Benchmark for Gd2Mo2C3 (C2/m)

### Volume
| source | value | notes |
|---|---|---|
| measured | 15.07 Å³/atom | 293 K, diffraction |
| PBE | 15.16 Å³/atom | calculated |
| r²SCAN | 15.12 Å³/atom | calculated |